According to HSE06@PBE, an atomically thin sheet of rhombohedral BN (1 layer thick) has a calculated band gap of 5.65 eV. Measurements on BN (R3m) find an optical gap of 6.15 eV (film, 1 layer, 4 K, deep-UV reflectance contrast).